Within Boltzmann equation in r2SCAN, Cr₄SnS₈ (space group F4̄3m, #216) (remark: without scattering by spins) is found to have a r2SCAN Boltzmann-transport lattice thermal conductivity anisotropy (highest/lowest direction) at 300 K of 1.00, a minimum over directions of the lattice thermal conductivity κl at 300 K from r2SCAN Boltzmann transport of 14.37 W/mK and an isotropic average of the lattice thermal conductivity at 300 K at the r2SCAN level of 14.37 W/mK.
Within Boltzmann equation in r2SCAN, Gd3MgO (space group Pm-3m) (remark: without scattering by electrons or spins; metallic, and in good metals electrons carry most of the heat; the lattice part leaves out scattering by electrons, so may be too high) is found to have a r2SCAN Boltzmann-transport lattice thermal conductivity anisotropy (highest/lowest direction) at 300 K of 1.00, a r2SCAN phonon thermal conductivity κph in the direction of poorest heat conduction at 300 K of 7.35 W/mK and an average κL at 300 K (BTE, r2SCAN) of 7.35 W/mK.
orthorhombic GdScO₃ was studied in Boltzmann equation in r2SCAN (remark: without scattering by spins), where its r2SCAN Boltzmann-transport lattice thermal conductivity anisotropy (highest/lowest direction) at 300 K equals 1.17, its minimum over directions of the lattice thermal conductivity κl at 300 K from r2SCAN Boltzmann transport equals 3.78 W/mK and its average κL at 300 K (BTE, r2SCAN) equals 4.11 W/mK. In experiments on GdScO3 (Pnma), the thermal conductivity is 3.5 W/(m K) (350 K, 3-omega).
ordered Mg₀.₈Hg₀.₂S (space group R3m, #160) was studied in Boltzmann equation in r2SCAN, where its r2SCAN Boltzmann-transport lattice thermal conductivity anisotropy (highest/lowest direction) at 300 K equals 7.62, its minimum over directions of the lattice thermal conductivity κl at 300 K from r2SCAN Boltzmann transport equals 1.19 W/mK, its average frequency-normalised phonon broadening at 300 K at the r2SCAN level equals 2.8 % and its average κL at 300 K (BTE, r2SCAN) equals 6.44 W/mK.
Cd3BeTe4 (space group P-43m) was studied in Boltzmann equation in r2SCAN, where its r2SCAN Boltzmann-transport lattice thermal conductivity anisotropy (highest/lowest direction) at 300 K equals 1.00, its minimum over directions of the lattice thermal conductivity κl at 300 K from r2SCAN Boltzmann transport equals 4.71 W/mK, its average frequency-normalised phonon broadening at 300 K at the r2SCAN level equals 1.2 % and its average κL at 300 K (BTE, r2SCAN) equals 4.71 W/mK.
Ca2Sc2Sn2O (space group I4/mmm) was studied in Boltzmann equation in r2SCAN (remark: without scattering by electrons; metallic, and in good metals electrons carry most of the heat; the lattice part leaves out scattering by electrons, so may be too high), where its r2SCAN Boltzmann-transport lattice thermal conductivity anisotropy (highest/lowest direction) at 300 K equals 3.58, its minimum over directions of the lattice thermal conductivity κl at 300 K from r2SCAN Boltzmann transport equals 1.99 W/mK, its average κL at 300 K (BTE, r2SCAN) equals 5.41 W/mK and its r2SCAN orientationally averaged lattice thermal conductivity κ_lat for 20 nm grains at 300 K equals 2.47 W/mK.
Within Boltzmann equation in r2SCAN+rVV10, Mg₂CdSe₃ (space group Cc, #9) is found to have a r2SCAN Boltzmann-transport lattice thermal conductivity anisotropy (highest/lowest direction) at 300 K of 1.16, a minimum over directions of the lattice thermal conductivity κl at 300 K from r2SCAN Boltzmann transport of 4.95 W/mK, a mean fractional phonon linewidth at T = 300 K from r²SCAN Boltzmann transport calculations of 1.01 % and an average κL at 300 K (BTE, r2SCAN) of 5.30 W/mK.
β-Li₂TiO₃ was studied in Boltzmann equation in r2SCAN, where its r2SCAN Boltzmann-transport lattice thermal conductivity anisotropy (highest/lowest direction) at 300 K equals 1.50, its minimum over directions of the lattice thermal conductivity κl at 300 K from r2SCAN Boltzmann transport equals 2.35 W/mK, its mean fractional phonon linewidth at T = 300 K from r²SCAN Boltzmann transport calculations equals 7.17 % and its isotropic average of the lattice thermal conductivity at 300 K at the r2SCAN level equals 3.01 W/mK. As measured, it has a thermal conductivity of 3 W/(m K) (polycrystal, 300 K, laser flash diffusivity and heat capacity).
zinc-blende ZnS was studied in Boltzmann equation in r2SCAN, where its r2SCAN Boltzmann-transport lattice thermal conductivity anisotropy (highest/lowest direction) at 300 K equals 1.00, its minimum over directions of the lattice thermal conductivity κl at 300 K from r2SCAN Boltzmann transport equals 35.96 W/mK, its average frequency-normalised phonon broadening at 300 K at the r2SCAN level equals 1.8 % and its average κL at 300 K (BTE, r2SCAN) equals 35.96 W/mK. In experiments on it, the thermal conductivity is 27 W/(m K) (300 K).
Within Boltzmann equation in r2SCAN, Gd₃YO₆ (space group R3̄, #148) (remark: without scattering by spins) is found to have a r2SCAN Boltzmann-transport lattice thermal conductivity anisotropy (highest/lowest direction) at 300 K of 1.10, a r2SCAN phonon thermal conductivity κph in the direction of poorest heat conduction at 300 K of 9.50 W/mK and an average κL at 300 K (BTE, r2SCAN) of 10.13 W/mK.
Within Boltzmann equation in r2SCAN+rVV10, Cd₂Sn₂Bi₃P (space group C2, #5) (remark: without scattering by electrons; metallic, and in good metals electrons carry most of the heat; the lattice part leaves out scattering by electrons, so may be too high) is found to have a r2SCAN Boltzmann-transport lattice thermal conductivity anisotropy (highest/lowest direction) at 300 K of 1.20, a minimum over directions of the lattice thermal conductivity κl at 300 K from r2SCAN Boltzmann transport of 0.83 W/mK and a r²SCAN+rVV10 κl,avg at T = 300 K of 0.942 W/mK.
Within Boltzmann equation in r2SCAN, ordered CdSe₀.₂S₀.₈ (space group R3m, #160) is found to have a r2SCAN Boltzmann-transport lattice thermal conductivity anisotropy (highest/lowest direction) at 300 K of 1.16, a minimum over directions of the lattice thermal conductivity κl at 300 K from r2SCAN Boltzmann transport of 7.33 W/mK, an average frequency-normalised phonon broadening at 300 K at the r2SCAN level of 1.3 % and an average κL at 300 K (BTE, r2SCAN) of 8.10 W/mK.